First-principles data

- Cs2TiF6 in P-3m1, -1.2% uniaxial strain along [1-100]: PET-OMat-S+D3(BJ) (machine-learned potential) volume 18.8 Å³/atom; vs experiment: unstrained Cs2TiF6 (P-3m1): volume 18.59 Å³/atom (295 K, diffraction)